{"formula": "Sn2KSe4", "sg": "Cm", "xc": "r2SCAN+rVV10", "hole effective mass in the heaviest direction [m0]": 6.03, "energy separation to the next band at the valence band maximum [eV]": 0.48, "minimum CB to CB+1 separation ΔE_min around the CBM [eV]": 0.52, "closest approach in energy of the top valence band to the next lower band around the VBM [eV]": 0.25, "splitting between the spin-up and spin-down conduction band minima [eV]": 0.00, "absolute VBM offset between spin channels [eV]": 0.00}
{"formula": "Li8AlN", "sg": "P3m1", "xc": "r²SCAN", "volume per atom [A^3/atom]": 18.9}
{"formula": "Sc5Si3", "sg": "P63/mcm", "observed": "density = 3.299 g/cm³ (X-ray)", "xc": "GGA-PBE", "theoretical density [g/cm^3]": 3.26, "energy above the lowest-energy combination of other phases [meV atom⁻¹]": -107, "cohesive energy (E_coh) [eV/atom]": 5.06, "electronic DOS g(E_F) [per eV per atom]": 0.69}
{"formula": "CsAs", "sg": "P63/mmc", "xc": "r²SCAN", "computed electronic band gap [eV]": 0.67}
{"formula": "titanium(IV) oxide-II", "sg": "Pbcn", "case": "temperature: 300", "observed": "TiO2 (phase not stated): thermal conductivity = 8.8 W/(m K)", "xc": "Boltzmann equation in r2SCAN", "average lattice thermal conductivity at 300 K (r2SCAN) [W m-1 K-1]": 7.6}
{"formula": "CsNiTlAs2", "sg": "Cmcm", "xc": "r2SCAN+rVV10", "computed electronic band gap [eV]": 0.65}
{"formula": "In5LiTe8", "sg": "P-42m", "xc": "r²SCAN", "ε_∞": 8.42}
{"formula": "FeMoTa2", "sg": "Fm-3m", "xc": "r²SCAN", "maximum local magnetic moment [μ_B]": 1.32, "magnetization [T]": 0.00, "magnitude of the spin polarisation P at the Fermi energy [%]": 0.0, "FM stabilisation energy against the most favourable competing order [meV per magnetic atom]": -41}
{"formula": "Bi2SbSe3", "sg": "P-3m1", "xc": "r2SCAN+rVV10", "theoretical density [g/cm^3]": 7.27, "energy above the lowest-energy combination of other phases [meV atom⁻¹]": 5, "cohesive energy (E_coh) [eV/atom]": 3.03, "electronic DOS g(E_F) [per eV per atom]": 0.04}
{"formula": "NaIO3", "sg": "Pnma", "xc": "r²SCAN", "computed smallest direct band-gap energy E_g,dir [eV]": 4.43}
{"formula": "MgIn2S4", "sg": "Imma", "xc": "HSE", "magnetic moment [μB/atom]": 0.00}
{"formula": "TlCa4NaN2", "sg": "P-6m2", "xc": "r2SCAN+rVV10", "formation energy from the elements [eV/atom]": -0.75}
{"formula": "ZnCdSe2", "sg": "R3m", "observed": "ZnCdSe2 (alloy, F-43m): band gap = 2.1 eV (experimental value quoted from Adachi's 2009 compilation)", "xc": "HSE", "computed electronic band gap [eV]": 1.73}
{"formula": "NbTlOBr4", "sg": "C2", "xc": "r2SCAN+rVV10", "volume per atom [A^3/atom]": 27.0}
{"formula": "WCsO3F", "sg": "Cm", "xc": "DD-r2SCANH with spin-orbit coupling", "DD-r2SCANH minimum direct gap minus fundamental gap [eV]": 1.13}
{"formula": "Ga4Al6Sn", "sg": "I4/mmm", "case": "wavelength: 633, thickness: 10", "xc": "PBE, from the optical spectrum", "Drude plasma frequency [eV]": 9.45}